Calculations on SrZrSe3 (strontium zirconium selenide) (Pnma, no. 62) with r²SCAN+rVV10 yield a K0 of 53 GPa.
Calculations on HgIn2Te4 (P-42m, no. 111) (temperature: 600, bands: hse06, carriers: holes, doping: 19) with phonons at Γ and the response to a field (r²SCAN+rVV10) yield a static dielectric constant used in AMSET of 14.3 and an effective phonon energy for polar optical scattering of 14 meV.
With r²SCAN+rVV10, we obtain for Hg2PoSe (Cmmm, no. 65) a volume per atom of 35.1 Å³/atom.
With DFT-PBEsol, we obtain for W3B4 (Cmmm, no. 65) a volume per atom of 10.2 Å³/atom.
With Boltzmann equation in PET-MAD, on a structure that the potential relaxed and DFT didn't, we obtain for ordered Ga0.2Al0.8N (R3m, no. 160) (temperature: 300, grain: 20) a κC/(κP + κC) at room temperature (phonon BTE, ML potential) of 0.57 %, a 4-phonon scattering normalised by total scattering for heat-transporting modes at room temperature (phonon Boltzmann equation, MLFF) of 2.0 %, a thermal-conductivity-weighted median phonon mean free path at room temperature from the BTE with a machine-learning interatomic potential of 144.1 nm, a κ_lat (a axis, 300 K, MLIP-BTE) of 169.98 W/(m·K), a κ_lat along the b axis at room temperature from the phonon Boltzmann equation with a machine-learned potential of 169.98 W/(m·K) and a κL along c at room temperature (MLIP-BTE) of 68.59 W/(m·K).
Calculations on AgCrP2S6 (silver chromium thiophosphate) (P-31c, no. 163) with DFT-r2SCAN yield a volume per atom of 21.4 Å³/atom. When AgCrP2S6 (P2/c) is measured, the volume is 20.25 Å³/atom (293 K, diffraction).
Calculations on Ba2TaNb4O9 (P4/mmm) with DFT-r2SCAN yield a root-mean-square Fermi speed ⟨v_F²⟩^(1/2) of 5.92 10⁵ m/s, a plasma frequency along the a axis of 3.69 eV, a plasma frequency along the b axis of 3.69 eV and a c-axis plasma frequency of 0.87 eV.
With DFT-r2SCAN, we obtain for ScAlTeO6 (P-31c, no. 163) an enthalpy of formation of -2.51 eV atom⁻¹.
Calculations on BiAsSe3 (Pnma) with r²SCAN+rVV10 yield a theoretical density of 6.45 g/cm3, a decomposition energy (negative if stable) of 41 meV/atom and an E_coh of 2.99 eV atom⁻¹.
With optB86b-vdW, we obtain for Nb3As2Te2 (R-3m, no. 166) a net magnetic moment μ of 0.00 μB/atom.
With DFT-r2SCAN, we obtain for RuIr2ZnGa2Ge2 (Pnna, no. 52) an enthalpy of formation of -0.38 eV atom⁻¹.
With Boltzmann equation in PET-OMat, on a structure that the potential relaxed and DFT didn't, we obtain for MgMnB2O6 (R-3, no. 148) (temperature: 300) a κC/(κP + κC) at room temperature (phonon BTE, ML potential) of 2.00 %, a 4-phonon scattering normalised by total scattering for heat-transporting modes at room temperature (phonon Boltzmann equation, MLFF) of 4.0 %, a thermal-conductivity-weighted median phonon mean free path at room temperature from the BTE with a machine-learning interatomic potential of 33.5 nm, a κ_lat (a axis, 300 K, MLIP-BTE) of 21.24 W/(m·K), a κ_lat along the b axis at room temperature from the phonon Boltzmann equation with a machine-learned potential of 21.24 W/(m·K) and a κL along c at room temperature (MLIP-BTE) of 11.64 W/(m·K).
Calculations on KBaBiHgO6 (F-43m) with r²SCAN, from the Fermi surface yield an average plasma frequency ωp of 3.05 eV.
With r²SCAN+U, we obtain for CaCuPt2O6 (Cmmm, no. 65) a net magnetic moment μ of 0.00 μB/atom.
With linear response in r²SCAN, we obtain for TbCu2Al (Fm-3m, no. 225) an electron-phonon coupling constant of 0.55.
Calculations on Bi2O3 (bismuth trioxide) (C2/c, no. 15) with r²SCANh yield a volume per atom of 17.0 Å³/atom. In experiments on Bi2O3 (P-421c), the volume is 16.91 Å³/atom (diffraction).